DFT results

PET-OMat-S (machine-learned potential) predicts that MoPt3 (#194) has an average volume per atom of 15.5 Å3/atom.
r²SCAN predicts that SrPd2SiAs (I4mm) has an average volume per atom of 19.0 Å3/atom.
PBEsol predicts that ordered GaP0.875As0.125 (#160) has an average volume per atom of 20.4 Å3/atom.
r2SCAN+rVV10 predicts that MgScZnNi (#216) has an average volume per atom of 15.9 Å3/atom.
r²SCAN predicts that Au (Fm-3m) (+1% uniaxial strain along [110]) has an average volume per atom of 17.6 Å3/atom. In the lab, unstrained Au (Fm-3m) shows a volume of 16.88 Å³/atom (293 K, diffraction).
rVV10 gives YBiO2I2 (#99) ((001) in-plane biaxial strain of +2%) an average volume per atom of 25.2 Å3/atom.
HISS+SOC gives In3BN2P2 (#115) an average volume per atom of 16.3 Å3/atom.
r²SCAN predicts that LaIr2B2N (#139) has an average volume per atom of 12.8 Å3/atom.
MACE-MPA-0 (machine-learned potential) gives ordered CuS0.5Te0.5 (#115) ((100) in-plane biaxial strain of +0.8%) an average volume per atom of 21.5 Å3/atom.
PBEsol gives Ga2SiS (#122) an average volume per atom of 21.3 Å3/atom.
rev-vdW-DF2 predicts that LaPtGe2Sn (#107) has an average volume per atom of 23.0 Å3/atom.
EAM (force field) predicts that AlPd3 (Pm-3m) has an average volume per atom of 15.2 Å3/atom.